Within TASK, the (100) BeP2 surface (space group P21/c, no. 14) (7.9 Å film) is found to have a calculated E_gap of 1.66 eV. A substitutional phosphorus impurity at the oxygen site (next to 2 Al and 2 Mg) in calcium titanate-type MgAl2O4 (1 in 40) was studied in PBEsol, where its net spin magnetic moment per cell equals 1 μ_B and its largest local magnetic moment (spin contribution) equals 0.379 μ_B. the (11-20) Cr3N surface (space group P6322, no. 182) (6.9 Å film) was studied in PET-OMat-S (machine-learned potential), where its surface energy per unit area equals 2.71 J m-2. Within HSE06, MgHfPt14 (space group P4/mmm) is found to have a density of states N(E) averaged over approximately E_F ± 0.4 eV of 0.766 states/eV per atom. A substitutional carbon impurity at the silicon site (site 7 of 7) in Sn3Ge2Si7 (space group P3m1, no. 156) (1 in 21) was studied in r2SCAN+SOC (remark: doubtful: it includes the strain energy of another functional's geometry), where its energy of substitution equals 1.10 eV. Within r2SCAN, the (100) YNiZnSi2 surface (space group I-4m2, no. 119) (7.8 Å film) is found to have a density of states N(E) averaged over approximately E_F ± 0.2 eV of 0.488 states/eV per atom. Within optB88-vdW, a sheet of HfTaSe2Te2 (space group C2/m) (2 layers) (remark: doubtful) is found to have a density of states N(E) averaged over approximately E_F ± 0.2 eV of 0.505 states/eV per atom. CsTlTeSe2 (space group C2/m, no. 12) was studied in MACE-MPA-0+D3(BJ) (machine-learned potential), where its cell volume per atom equals 36.6 Å3/atom. A neutral Hf vacancy (8-fold site) in Hf2Te3 (space group R-3) (30-atom cell, Te-rich) was studied in r2SCAN+D3(BJ) (remark: doubtful: it includes the strain energy of another functional's geometry), where its formation energy equals -2.10 eV. Within HSE06, Sc2Pd9Te (space group P4/mmm, no. 123) is found to have a formation energy from the elements of -0.82 eV atom⁻¹. CuInTe2 (space group I-42d, no. 122) was studied in PBEsol, where its cell volume per atom equals 29.6 Å3/atom. Measurements on it find a volume of 29.33 Å³/atom (diffraction). Within r2SCAN, a substitutional manganese impurity at the rhodium site in V3RhAu (space group I4mm, no. 107) (1 in 5) (remark: doubtful) is found to have an energy of substitution of 0.67 eV. Within GAM, Ag7In3 (space group C2/m, no. 12) is found to have a cell volume per atom of 20.4 Å3/atom. Cl substituting for O in Cs3TeO3F3 (space group R3) (1 in 9) was studied in HSE06, where its energy of substitution equals 0.75 eV. Within rVV10, Te4Bi3AsCl4 (space group Cm, no. 8) is found to have an electron band mass of 0.26 m0. A substitutional barium impurity at the lanthanum site in LaIr (space group P63/mmc, no. 194) (1 in 16) was studied in HSE06, where its density of states N(E) averaged over approximately E_F ± 0.4 eV equals 0.300 states/eV per atom. Within r2SCAN+D3(BJ)-ATM+SOC, the (100) Ti3Ta surface (space group Imm2, no. 44) (5.6 Å film) (remark: doubtful: it includes the strain energy of another functional's geometry) is found to have a surface energy per unit area of 2.44 J m-2. Within PBEsol, CoPtNi2Al2 (space group P4mm) is found to have a density of states N(E) averaged over approximately E_F ± 0.2 eV of 0.837 states/eV per atom, a spin polarization around the Fermi energy of -42.20 %, a G_VRH of 70.48 GPa, a Hill-averaged Young's modulus of 189.0 GPa, a c11 of 245.2 GPa and a c12 of 158.0 GPa. The (010) surface of Ni3Cu7 (space group C2/m) (7.1 Å film) was studied in r2SCAN, where its density of states N(E) averaged over approximately E_F ± 0.2 eV equals 0.714 states/eV per atom. A substitutional aluminum impurity at the boron site in Ca3BSbO3 (space group P63/mmc, no. 194) (1 in 6) was studied in r2SCAN, where its energy of substitution equals 1.01 eV. Within SevenNet-0 (machine-learned potential), the (101) Zr4GaSi surface (space group P4/mcc, no. 124) (4.1 Å film) is found to have a surface energy per unit area of 1.67 J m-2. Within HSE06, the (10-10) La3Pd2NiSn3 surface (space group P-62m, no. 189) (19.7 Å film) is found to have a work function of 2.67 eV. Neutral interstitial potassium in KAlS2 (space group C2, no. 5) (32-atom cell) was studied in r2SCAN (remark: doubtful: the moment doesn't fit the electron count, so bands are partly filled on this k-mesh), where its net spin magnetic moment per cell equals 0.750 μ_B and its largest local magnetic moment (spin contribution) equals 0.030 μ_B. Ta3Nb4N7 (space group I4/mmm, no. 139) was studied in optB88-vdW (remark: doubtful: it includes the strain energy of another functional's geometry), where its formation energy from the elements equals -1.25 eV atom⁻¹. the (110) Sr4RhAg2 surface (space group C2/m, no. 12) (13.2 Å film) was studied in PBEsol, where its density of states N(E) averaged over approximately E_F ± 0.2 eV equals 0.677 states/eV per atom. Within HSE06, the (110) surface of HgZnSSe (space group P2221) (4.1 Å film) is found to have an avg. NN distance r_NN of 2.360 Å, a separation of the film's two opposite outermost atomic planes of 2.704 Å and a minimum interatomic distance of 2.257 Å. A substitutional selenium impurity at the lithium site in alpha-Li2O (1 in 16) was studied in HSE06, where its average of the 4 shortest interatomic distances from the doping site equals 2.236 Å and its relative variation of the volume per atom equals 14.84 %. AgCu3Al3 (space group R3m, no. 160) was studied in r2SCAN+SOC, where its density of states N(E) averaged over approximately E_F ± 0.2 eV equals 0.286 states/eV per atom. PtSSe (space group Pm, no. 6) was studied in r2SCAN+SOC (remark: doubtful: it includes the strain energy of another functional's geometry), where its formation energy from the elements equals -0.44 eV atom⁻¹. Within optPBE-vdW, a substitutional bismuth impurity at the cadmium site in MgCdSi2P4 (space group I-4, no. 82) (1 in 4) is found to have an energy of substitution of 2.27 eV. Within HISS, Fe2B2O5 (space group P-1, no. 2) is found to have a largest local magnetic moment (spin contribution) of 3.584 μ_B. Y2Co3Ge (space group R-3m) was studied in HSE06, where its density of states N(E) averaged over approximately E_F ± 0.4 eV equals 0.496 states/eV per atom.